Computed values

rhombohedral WCu₂Br₆ [R3̄] by rVV10 => calculated density 5.597 g/cm3, mean nearest-neighbour (NN) spacing 2.414 Å, unit-cell edge length a 6.635 Å
monoclinic Ga₂AlLa₃Ba₃Si₃ [C2] by DFT (r2SCAN) => calculated density 4.894 g/cm3, mean nearest-neighbour (NN) spacing 2.926 Å, unit-cell edge length a 9.625 Å, lattice parameter b 12.30 Å, lattice constant c 6.324 Å, conventional unit cell angle β 102.0 deg
KCaI3 [R-3] by hybrid DFT (HSE06) => calculated density 3.312 g/cm3, mean nearest-neighbour (NN) spacing 3.220 Å, unit-cell edge length a 8.237 Å, lattice constant c 23.54 Å, mean bond length at the I site for 4-fold coordination 3.362 Å; vs measured: KCaI3 (Cmcm): density = 3.81 g/cm³
cubic InPdLaSr [F4̄3m] by DFT (r2SCAN) => calculated density 6.526 g/cm3, mean nearest-neighbour (NN) spacing 3.332 Å, unit-cell edge length a 7.696 Å, Pd-site bond length averaged over the 8 nearest neighbours 3.332 Å
orthorhombic PtNbSi [Pnma] by DFT (r2SCAN) => calculated density 11.52 g/cm3, mean nearest-neighbour (NN) spacing 2.486 Å, unit-cell edge length a 6.464 Å, lattice parameter b 3.819 Å, lattice constant c 7.385 Å, Nb-site bond length averaged over the 15 nearest neighbours 2.979 Å; vs measured: a = 6.411, b = 3.817, c = 7.356 Å (powder XRD, on the paper's own axes)
VNiIrPt [Pmmm] by DFT (PBEsol) => calculated density 15.84 g/cm3, mean nearest-neighbour (NN) spacing 2.602 Å, unit-cell edge length a 3.609 Å, lattice parameter b 3.749 Å, lattice constant c 3.850 Å, Ni-site bond length averaged over the 12 nearest neighbours 2.642 Å
monoclinic InNaRb₂Cl₄ [P2/m] by hybrid DFT (HSE06) => calculated density 2.870 g/cm3, mean nearest-neighbour (NN) spacing 3.093 Å, unit-cell edge length a 7.766 Å, lattice parameter b 4.516 Å, lattice constant c 7.868 Å, conventional unit cell angle β 109.2 deg
tetragonal HgNaCsS₂ [I4̄m2] by hybrid DFT (HSE06) => calculated density 4.910 g/cm3, mean nearest-neighbour (NN) spacing 2.890 Å, unit-cell edge length a 4.443 Å, lattice constant c 14.41 Å, S-site bond length averaged over the 4 nearest neighbours 2.664 Å
trigonal PbCdTeO₆ [P312] by hybrid DFT (HSE06) => calculated density 7.432 g/cm3, mean nearest-neighbour (NN) spacing 2.003 Å, unit-cell edge length a 5.393 Å, lattice constant c 4.819 Å, Pb-site bond length averaged over the 6 nearest neighbours 2.150 Å
tetragonal Mg₅CuY [P4/mmm] by DFT (r2SCAN) => calculated density 2.841 g/cm3, mean nearest-neighbour (NN) spacing 2.858 Å, unit-cell edge length a 4.557 Å, lattice constant c 7.711 Å, average distance from the Mg site to its first coordination shell 3.162 Å
trigonal VZr₅N₆ [P3̄m1] by DFT (r2SCAN) (remark: not the ground state; doubtful) => calculated density 7.115 g/cm3, mean nearest-neighbour (NN) spacing 2.246 Å, unit-cell edge length a 3.204 Å, lattice constant c 15.52 Å, V-site bond length averaged over the 6 nearest neighbours 2.168 Å
cubic MnF₃ [Pm3̄m] by DFT (r2SCAN) => calculated density 3.321 g/cm3, mean nearest-neighbour (NN) spacing 1.913 Å, unit-cell edge length a 3.825 Å, Mn-site bond length averaged over the 6 nearest neighbours 1.913 Å; vs measured: MnF3 (triclinic, distorted rhombohedral, P-1): density = 3.66 g/cm³ (powder, X-ray diffraction)